Formula  Symmetry  Functional  Volume in a learned potential, at its own relaxed structure [Å³ per atom]  Formation energy in a learned potential, at its own relaxed structures [eV per atom]  Energy above rivals in a learned potential, at its own relaxed structures [meV per atom]  experiment
hexagonal InYO₃  P6₃cm, No. 185  the learned potential PET-MAD, at its own relaxed structure and not DFT's  14.02  -2.871  3  volume = 13.86 Å³/atom (diffraction)
MoAu₂O₄  C222, No. 21  the learned potential PET-MAD, at its own relaxed structure and not DFT's  16.11  -1.103  108  -